Simulation summary

1. Ti (P6/mmm): PBE single-crystal elastic constant C13 55.38 GPa, single-crystal elastic constant C33 254.2 GPa, single-crystal elastic constant C44 55.02 GPa, polycrystalline Poisson's ratio ν (Hill average) 0.271, polycrystalline longitudinal sound velocity 6.641 km/s, vt (polycrystal) 3.724 km/s [measured: C13 60.8 GPa (300 K, measured polycrystal stiffness), C33 228.4 GPa (300 K, measured polycrystal stiffness), C44 70.5 GPa (300 K, measured polycrystal stiffness); Ti (P63/mmc): transverse speed of sound 3.125 km/s (polycrystal, 295 K); Ti (alpha, hcp, P63/mmc): Poisson's ratio 0.33 (commercially pure); Ti (hcp, P63/mmc): longitudinal speed of sound 6260 m/s]
2. ordered InSe₀.₇₅S₀.₂₅ (P3m1): LDA single-crystal elastic constant C13 14.07 GPa, single-crystal elastic constant C33 38.35 GPa, single-crystal elastic constant C44 8.65 GPa